First-principles data

HSE06@PBE run on BaSrHf2O6 (P4/mmm), ordering with P4/mmm symmetry, 67% of pairs unlike finished: calculated bandgap energy = 5.5 eV
PBE+U run on AgNiCrO4 (P21/m) finished: E_f = -1.2 eV/atom
GGA-PBEsol run on AlVSe4 (I-4), +2.4% biaxial strain in the (001) plane finished: energy relative to the unstrained structure = 1.935 meV per atom, average in-plane stress (tensile positive) = 0.555 GPa
GGA-PBEsol run on AgAl3 (P-6m2) (remark: without LO-TO splitting) finished: top zone-centre optical mode = 317 cm-1
HSE06 hybrid DFT run on 4H-Ge, +2.25% isotropic strain within the (10-10) plane finished: calculated minimum direct band gap = 0.174 eV
PBE+U run on CsCoMo2O8 (P-1) finished: total magnetic moment per atom = 0.0 μB/atom
GGA-PBEsol run on ZnTiSb2 (R3m) finished: mean atomic volume = 29 Å3/atom
MACE-MPA-0 (machine-learned potential) run on IrMoO5 (Amm2), +2.4% isotropic strain within the (001) plane finished: mean atomic volume = 14 Å3/atom
HSE06 hybrid DFT run on GaAl2B2As5 (Imm2) finished: calculated bandgap energy = 1.1 eV
GGA-PBE run on TiTaRuCo (P4mm) finished: lattice parameter a = 3.080 Å, unit-cell edge length c = 6.178 Å, crystallographic density D_x = 11.02 g/cm³, mean nearest-neighbour (NN) spacing = 2.645 Å
GGA-PBEsol run on LiAlPI (P63mc), +2% isotropic strain within the (0001) plane (remark: doubtful) finished: DOS within ~0.2 eV of E_F = 0.160 states/eV per atom
PBE+U run on LiBaV2O6 (P4/mmm) finished: mean atomic volume = 12 Å3/atom
PET-OMat-S (machine-learned potential) run on cubic Hf3N4 (I-43d) finished: E_f = -1.7 eV/atom
GGA-PBEsol run on AgCrZrS4 (P2/m) (remark: doubtful: the gap is so narrow that the bands may be crossed or inverted) finished: calculated bandgap energy = 0.1 eV
GFN1-xTB (tight binding) run on Ti2V3MoN6 (P3m1), pressure: 5 GPa (remark: doubtful: it relaxed to a cell whose proportions differ from the given one's by over 8%) finished: mean atomic volume = 8 Å3/atom
r2SCAN+rVV10 run on BAs (P63/mmc), +0.5% isotropic strain within the (0001) plane finished: out-of-plane strain normal to (0001) = 0.021 %
GGA-PBEsol run on Heusler Co2FeSi (remark: doubtful) finished: DOS within ~0.2 eV of E_F = 0.806 states/eV per atom, spin polarization near the Fermi level = -54.33 %, modulus of rigidity (Hill average) = 89.23 GPa, Hill-averaged Young's modulus = 236.6 GPa, Poisson's ratio from the Hill-averaged bulk and shear moduli = 0.326, longitudinal sound velocity v_l (polycrystalline) = 6.635 km s⁻¹
MACE-MPA-0 (machine-learned potential) run on wurtzite AlN (P63mc), -2% biaxial strain in the (0001) plane finished: energy relative to the unstrained structure = 12.27 meV per atom, average in-plane stress (tensile positive) = -9.571 GPa
GGA-PBEsol run on alpha-cristobalite SiO2, uniaxially strained by +2.4% along [100] finished: mean atomic volume = 15 Å3/atom; vs observed: unstrained SiO2 (P41212): volume 14.27 Å³/atom (diffraction)
MACE-MPA-0 (machine-learned potential) run on Sc2BiAl3O9 (Cmmm) finished: mean atomic volume = 10 Å3/atom
GGA-PBE run on YSc4N5 (C2/m), -4.5% isotropic strain within the (010) plane finished: lattice parameter a = 10.30 Å, b-axis length = 3.333 Å, unit-cell edge length c = 7.622 Å, crystallographic density D_x = 4.937 g/cm³, mean nearest-neighbour (NN) spacing = 2.168 Å, minimum distance from Y to its nearest neighbors = 2.264 Å
PW91 run on Ga2SbB3N6 (P3m1) finished: calculated bandgap energy = 0.0 eV
DFT-LDA run on YSc2InN4 (P4/mmm) finished: second-order elastic constant C44 = 126.1 GPa, Poisson's ratio from the Hill-averaged bulk and shear moduli = 0.234, longitudinal sound velocity v_l (polycrystalline) = 7.933 km s⁻¹, transverse sound velocity v_t of the polycrystalline aggregate = 4.674 km s⁻¹, Debye temperature from elastic constants = 671.3 K
r2SCAN meta-GGA run on YLuTa2O8 (C2), +1.2% biaxial strain in the (001) plane finished: lattice parameter a = 7.051 Å, b-axis length = 11.04 Å, unit-cell edge length c = 5.057 Å, crystallographic density D_x = 8.500 g/cm³, mean nearest-neighbour (NN) spacing = 1.962 Å, minimum distance from Y to its nearest neighbors = 2.305 Å